| compound | symmetry | expt. | theory | result |
|---|---|---|---|---|
| BaAg2F12 | P-4m2, No. 115 | - | HSE06+D3 | calculated density 3.715 g/cm³; mean nearest-neighbour distance 1.939 Å; lattice parameter a 6.200 Å; c 6.757 Å; average distance between Ag and its 6 nearest neighbours 1.881 Å |
| foordite (Nb2SnO6) | - | Nb2SnO6 (C2/c): a = 17.12 Å (film, 20 nm, X-ray diffraction, on the paper's own axes) | HSE06 | calculated density 5.696 g/cm³; mean nearest-neighbour distance 1.898 Å; lattice parameter a 17.14 Å; unit-cell parameter b 4.873 Å; c 5.592 Å; conventional-cell β 91.68 deg |